Calculated properties

Ga2AlAs2P (I-4m2) by PBE -> mh* (harmonic average over directions) 0.158 mₑ, G_VRH 43.43 GPa, aggregate Young's modulus Y (VRH) 107.4 GPa, elastic modulus C11 133.4 GPa, elastic modulus C12 22.53 GPa
tetragonal Ba3TaTi2O9 (P4/mmm), at 3 gigapascals by PBEsol -> atomic volume 12.7 Å³ per atom
Fe8Cu2Zn3B4 (Cmmm) by PBE -> magnetic moment 0.66 μ_B/atom
zinc blende manganese antimonide by PBEsol -> atomic volume 28.0 Å³ per atom [observed: MnSb (P63/mmc): volume 21.26 Å³/atom (diffraction)]
ZrNb5N6 (Cmmm), at 9 GPa by r²SCAN -> longest N–X distance (X = first-shell neighbor) 2.302 Å, volume change -2.781 %
cubic K2PbCuCl6 (Fm-3m), in the unit cell of K2PbCuBr6 by r²SCAN (remark: doubtful) -> near-Fermi-level density of states (DOS, window half-width ≈ 0.2 eV) 0.339 states/eV per atom
orthorhombic GeSe2 (germanium diselenide) (Fdd2), biaxial ε∥ = +2.25%, (001) plane by r²SCAN -> calculated electronic band gap 1.81 eV [observed: unstrained GeSe2 (amorphous): optical gap 2.2 eV (optical absorption)]
NbTi3Si4 (Pmmm), +1.5% biaxial strain in the (001) plane by PBEsol -> atomic volume 14.7 Å³ per atom
orthorhombic ordered Ba0.5Sr0.5ZrO3 (Amm2), biaxial ε∥ = +0.5%, (001) plane by PBE -> calculated electronic band gap 3.18 eV
trigonal Ti2Co2NiSi4 (P3m1), biaxial ε∥ = +1.5%, (11-20) plane by SCAN -> near-Fermi-level density of states (DOS, window half-width ≈ 0.2 eV) 0.471 states/eV per atom
diamond (carbon), biaxial ε∥ = -0.5%, (111) plane by non-SCC DFTB (tight binding) (remark: without LO-TO splitting) -> highest phonon wavenumber at q = 0 (without LO–TO splitting) 1394 cm-1 [observed: unstrained C (diamond, Fd-3m): highest zone-centre phonon 1332 cm⁻¹ (single crystal, Raman)]
orthorhombic ordered Si0.5Ge0.5 (Pmc21) by LDA -> G_VRH 61.87 GPa, aggregate Young's modulus Y (VRH) 149.6 GPa
orthorhombic ordered Hf0.5Ti0.5WSi2 (Pmm2) by SevenNet-0 (machine-learned potential) -> softest optical mode frequency at q = 0 (negative if unstable) 28.18 cm-1
monoclinic MnPS3 (manganese phosphorus trisulfide) (C2/m), +1.5% axial strain in the [010] direction by r²SCAN (remark: doubtful) -> electron effective mass 1.04 mₑ
FeAsS (P21/c), +6.75% shear strain between [100] and [010] by HSE06 -> calculated Eg (direct) 1.717 eV [observed: unstrained FeAsS (P21/c): band gap 0.78 eV]
WReS2Se2 (P-6m2), +2.25% biaxial strain in the (0001) plane by r2SCAN+D3(BJ) -> (0001) out-of-plane strain -2.021 %